Simulation summary

## chalcopyrite CdSiAs2
SCAN results
lattice parameter along the a axis: 5.891 Å
c-axis length: 10.942 Å
measured: a = 5.884, c = 10.882 Å (chalcopyrite, 298 K)

## Cr23C6 [Fm-3m, No. 225]
RPBE results
net spin moment: 0.00 Bohr magnetons per atom

## Th3N4 [R-3m, No. 166]
r2SCAN-L results
cell volume per atom: 17.0 Å³/atom
measured: volume 16.96 Å³/atom (diffraction)

## NiLaC2 [Amm2, No. 38]
BEEF-vdW results
lattice parameter along the a axis: 3.995 Å
b-axis length: 4.585 Å
c-axis length: 6.201 Å
measured: a = 3.956, b = 4.563, c = 6.204 Å (on the paper's own axes)

## MnBaF4 [Cmc2_1, No. 36]
r2SCANh results
calculated band gap E_g: 4.64 eV

## Cs2Hg6S7 [P42nm]
r2SCAN meta-GGA results
atomization energy per atom: 2.19 eV atom⁻¹

## chalcopyrite CdGeAs2
r2SCANh results
bulk modulus K: 64 GPa
measured: bulk modulus 69.9 GPa (from the measured elastic constants of Hailing et al. 1982)

## lacunar spinel Mo4GaS8 [F-43m, No. 216]
PBE+U results
cell volume per atom: 21.4 Å³/atom
measured: volume 17.77 Å³/atom (diffraction)

## B3 BeSe
optB86b-vdW results
lattice parameter along the a axis: 5.166 Å
measured: a = 5.139 Å (sphalerite, 298 K)

## InBiBa2Se5 [Cmc2_1, No. 36]
r2SCAN meta-GGA results
cell volume per atom: 31.3 Å³/atom
measured: volume 30.29 Å³/atom (293 K, diffraction)

## double perovskite NbGdBa2O6 [I4/m, No. 87]
BLYP results
remark: of the electrons alone, at long wavelengths
index of refraction: 2.20
refractive index anisotropy (Δn): 0.0196

## KSb [P21/c]
SCAN results
calculated band gap E_g: 0.82 eV
measured: band gap 0.9 eV

## LiLuF4 [I41/a]
revPBE+D3 results
bulk modulus K: 82 GPa
measured: bulk modulus 85 GPa (scheelite, 298 K, Birch-Murnaghan fit, synchrotron powder XRD)

## L21 SnNiCu2
r2SCAN0 results
lattice parameter along the a axis: 5.985 Å
measured: a = 5.984 Å (D0_3)

## V [Im-3m]
optB86b-vdW results
net spin moment: 0.00 Bohr magnetons per atom

## V4KO10 [Cmcm, No. 63]
MS2 results
cell volume per atom: 13.3 Å³/atom
measured: volume 13.26 Å³/atom (diffraction)